- AgBaCuO4 [C2/m]: r2SCAN meta-GGA volume 16.4 Å³/atom
- TaOI$_2$ [C2/m]: r2SCAN+rVV10 volume 26.5 Å³/atom [experimental value: volume 26.61 Å³/atom (293 K, diffraction)]
- CsAuO$_2$ [Cmcm]: r2SCAN meta-GGA volume 24.7 Å³/atom
- K$_3$Bi$_2$O$_2$F$_5$ [I4/mmm]: r2SCAN meta-GGA volume 16.8 Å³/atom
- full-Heusler Ru$_2$VGa: r2SCAN meta-GGA volume 13.3 Å³/atom
- RbF$_3$ [R$\bar{3}$m]: HSE06 hybrid DFT volume 24.9 Å³/atom
- Cs$_6$GaSb$_3$ [P2$_1$/m]: DFT (PBE) volume 47.0 Å³/atom [experimental value: volume 44.01 Å³/atom (diffraction)]
- KMn$_2$S$_2$ [I4/mmm]: DFT (PBE) volume 19.9 Å³/atom
- Ti$_5$Al$_{11}$ [I$\bar{4}$m2]: r2SCAN meta-GGA volume 15.7 Å³/atom
- NO2 [Cmc21]: r2SCAN+D4 volume 13.2 Å³/atom [experimental value: NO2 (P21/c): volume 13.54 Å³/atom (228 K, diffraction)]
- ScReZn [R3m]: r2SCAN meta-GGA volume 17.0 Å³/atom
- Cr(SO$_4$)F [C2/c]: r2SCAN+U volume 11.4 Å³/atom
- LiBaBi [Pnma]: DFT (PBE) volume 32.7 Å³/atom
- Ca$_2$Pt$_3$Sn [P6/mmm]: r2SCAN meta-GGA volume 22.5 Å³/atom
- Na$_3$Ca$_2$Ir$_3$O$_{12}$ [P$\bar{6}$2m]: DFT (PBE) volume 12.7 Å³/atom
- LiBiO$_2$ [Ibam]: r2SCAN+rVV10 volume 14.3 Å³/atom [experimental value: volume 14.51 Å³/atom (diffraction)]
- Cr4O11 [C2/m]: r2SCAN+U volume 15.1 Å³/atom
- thallium fluoride [Cmcm]: DFT (PBE) volume 23.7 Å³/atom [experimental value: TlF (Pma2): volume 21.63 Å³/atom (diffraction)]
- Ag3Pd4O12 [Immm]: DFT (PBEsol) volume 11.9 Å³/atom
- Ba3Fe8Ge3As5 [Amm2]: r2SCAN meta-GGA volume 22.5 Å³/atom
- K2NiAs2 [Cmcm]: r2SCAN meta-GGA volume 26.4 Å³/atom [experimental value: volume 26.32 Å³/atom (diffraction)]
- ScSiS$_3$ [R$\bar{3}$], treated as non-magnetic: DFT (PBE) volume 24.7 Å³/atom
- Ag$_2$TeS$_3$ [Cmc2$_1$]: r2SCAN+rVV10 volume 23.2 Å³/atom [experimental value: Ag2TeS3 (Cc): volume 22.90 Å³/atom (diffraction)]
- WRu$_3$Ga$_2$ [P$\bar{3}$m1]: r2SCAN meta-GGA volume 14.0 Å³/atom
- cesium hexafluorohafnate [P$\bar{6}$2m]: HSEsol volume 16.5 Å³/atom [experimental value: Cs2HfF6 (P-3m1): volume 19.65 Å³/atom (diffraction)]
- TaSCl [R3m]: r2SCAN+rVV10 volume 19.1 Å³/atom
- TiMn$_4$BeGa$_2$ [R$\bar{3}$m]: r2SCAN meta-GGA volume 13.5 Å³/atom
- CsAg$_2$In$_2$Sn$_2$ [R$\bar{3}$m]: r2SCAN meta-GGA volume 29.9 Å³/atom
- Sr$_2$CoO$_3$F [P4/nmm]: DFT (PBE) volume 13.9 Å³/atom
- Sc4Sn3S12 [P2/m]: r2SCAN meta-GGA volume 22.8 Å³/atom
- K$_2$NiO$_2$ [I4/mmm]: r2SCAN+rVV10 volume 19.2 Å³/atom [experimental value: volume 20.06 Å³/atom (diffraction)]
- SrMn2Sb2 [P-3m1]: r2SCAN meta-GGA volume 28.3 Å³/atom